Simulation summary

TiNbGe$_{4}$ (F222)
functional: r²SCAN+rVV10
volume: 15.9 Å³ per atom

NiAl$_{2}$S$_{4}$ (P$\bar{3}$m1)
functional: r²SCAN+rVV10
volume: 19.3 Å³ per atom

NbSeS (Pnma)
functional: r²SCAN+rVV10
volume: 21.1 Å³ per atom

indium triphosphide (InP$_{3}$) (R$\bar{3}$m)
functional: r²SCAN+rVV10
volume: 20.0 Å³ per atom
experimental value: volume = 19.79 Å³/atom (diffraction)

CeAl3 (Pm-3m)
functional: r2SCAN
volume: 20.4 Å³ per atom

LaBN2 (P-1)
functional: r2SCAN
volume: 12.8 Å³ per atom
experimental value: volume = 12.64 Å³/atom (diffraction)

Mg$_{13}$Cd$_{7}$Zn$_{14}$SnSe$_{35}$ (P1)
functional: HSE06
volume: 25.8 Å³ per atom

PbSi$_{3}$C$_{4}$ (P$\bar{4}$3m)
functional: r2SCAN
volume: 11.9 Å³ per atom